Computed values

Hf2Co4AgAu (space group I4/mmm) was studied in PBEsol, where its cell volume per atom equals 14 A^3/atom. Within WC, In3 Ni2 (space group P-3m1) ((11-20)-plane biaxial strain: +1%) is found to have a density of states within about 0.2 eV of the Fermi energy of 0.338 states/eV per atom. Within SevenNet-0 (machine-learned potential), Ir1 Ni1 V1 (space group P6_3/mmc) is found to have a single-crystal elastic constant C44 of 36.21 GPa, a Voigt-Reuss-Hill Poisson ratio ν_VRH of 0.380, a polycrystalline P-wave velocity of 4.660 km s⁻¹, a polycrystalline transverse sound velocity of 2.049 km s⁻¹ and an elastic-constant Debye temperature TD of 295.1 K. As1 Cu3 Se4 (space group I-42m) was studied in r2SCAN+D4, where its density of states within about 0.2 eV of the Fermi energy equals 0.242 states/eV per atom. Within LDA, Cu1 Ge2 Ir1 Mg4 (space group P-6m2) is found to have a cell volume per atom of 17 A^3/atom. Rh1 Sn1 Ta1 (space group F-43m) ((001)-plane biaxial strain: +3%) was studied in PBE0, where its computed band gap equals 2.0 eV. Cu3 La6 Ni1 (space group Amm2) was studied in r2SCAN, where its mean Ni–neighbor distance (8 nearest neighbors) equals 3.090 Å. Within LDA, In1 La1 O3 (space group P6_3/mmc) is found to have a cell volume per atom of 15 A^3/atom. As measured, In1 La1 O3 (Pnma) has a volume of 13.97 Å³/atom (295 K, diffraction). Hg1 S1 Sn1 (space group P2_1/m) was studied in r2SCANh+SOC, where its computed band gap equals 0.0 eV. Within DD-RSH-CAM, Zn2Mg2SeTe3 (space group R3m) is found to have a computed minimum direct energy gap of 2.961 eV. ZnGeN2 (space group P63/mmc) was studied in PBEsol (remark: doubtful: the cell is unstable against strain in DFT), where its single-crystal elastic constant C11 equals 101.2 GPa, its single-crystal elastic constant C12 equals 49.62 GPa, its single-crystal elastic constant C13 equals 76.01 GPa, its single-crystal elastic constant C33 equals 360.4 GPa and its single-crystal elastic constant C44 equals -24.84 GPa. Ni4 Ru1 Ta1 (space group F-43m) was studied in r2SCAN, where its net magnetic moment μ equals 0.3 μB per atom.